{"formula": "1T-HfSe2", "sg": "P-3m1", "case": "sheet, 1 layer", "experimental value": "bulk HfSe2 (1T, P-3m1): smallest direct gap 2.02 eV (reflectivity)", "xc": "HSE06@PBE", "calculated minimum direct band gap [eV]": 2.447}
{"formula": "Zn5S2Se3", "sg": "I-4m2", "experimental value": "ZnS0.4Se0.6 (alloy, F-43m): band gap 2.83 eV (film, optical transmittance)", "xc": "PBE+D3(BJ)", "calculated minimum direct band gap [eV]": 1.415}
{"formula": "2H-WS2", "case": "two-dimensional structure, 2-layer-thick film", "experimental value": "bulk WS2 (P63/mmc): smallest direct gap 2.0 eV (300 K, A exciton transition energy, exciton binding not added)", "xc": "LDA (VWN)", "calculated minimum direct band gap [eV]": 1.830}
{"formula": "wurtzite ZnTe", "sg": "P63mc", "case": "(10-10) surface, 7.4 Å film", "experimental value": "ZnTe (P63mc): band gap 2.3 eV (nanostructure, micro-photoluminescence of single nanowires at room temperature)", "xc": "HSE06@PBE", "calculated minimum direct band gap [eV]": 2.617}
{"formula": "SrSnO2", "sg": "P21/m", "case": "(010) surface, 8.9 Å film", "xc": "DFT-PBEsol", "calculated minimum direct band gap [eV]": 2.138}
{"formula": "orthorhombic GeS", "sg": "Pnma", "case": "sheet, 1 layer", "experimental value": "bulk GeS (Pnma): smallest direct gap 1.6 eV (single crystal, room-temperature absorption)", "xc": "PBE0@PBE", "calculated minimum direct band gap [eV]": 3.160}
{"formula": "Mg2ZnO3", "sg": "Immm, #71", "xc": "DFT-PBE", "calculated minimum direct band gap [eV]": 3.328}
{"formula": "Ca2SbCl", "sg": "P3m1, #156", "xc": "DFT-PBEsol", "calculated minimum direct band gap [eV]": 1.371}
{"formula": "ordered Mg0.5Zn0.5I2", "sg": "P2/m, #10", "xc": "HSE06@PBE", "calculated minimum direct band gap [eV]": 3.283}
{"formula": "BiSb3Se3Te3", "sg": "Pm, #6", "case": "two-dimensional structure, 2-layer-thick film", "xc": "LAK", "calculated minimum direct band gap [eV]": 0.647}
{"formula": "InGa2Al3As6", "sg": "Cm, #8", "case": "(010) face, 6.1 Å thick film", "xc": "HSE06@PBE", "calculated minimum direct band gap [eV]": 1.055}
{"formula": "ordered Na0.5K0.5Cl", "sg": "R-3m, #166", "case": "(11-20) face, 6.4 Å thick film", "xc": "revPBE", "calculated minimum direct band gap [eV]": 4.107}
{"formula": "SnPtS4", "sg": "C2/m, #12", "case": "two-dimensional structure, 2-layer-thick film", "xc": "HSE06@PBE", "calculated minimum direct band gap [eV]": 2.377}
{"formula": "ordered Si0.25Ge0.75", "sg": "R3m, #160", "case": "(11-20) face, slab thickness 6.0 Å, H-passivated", "xc": "HSE06@PBE", "calculated minimum direct band gap [eV]": 2.102}
{"formula": "1T-SnSSe", "case": "two-dimensional structure, 3-layer-thick film", "xc": "PBE+D3", "calculated minimum direct band gap [eV]": 0.998}
{"formula": "ordered In0.5Ga0.5S", "sg": "R3m, #160", "case": "two-dimensional structure, 3-layer-thick film", "xc": "HSE06@PBE", "calculated minimum direct band gap [eV]": 1.948}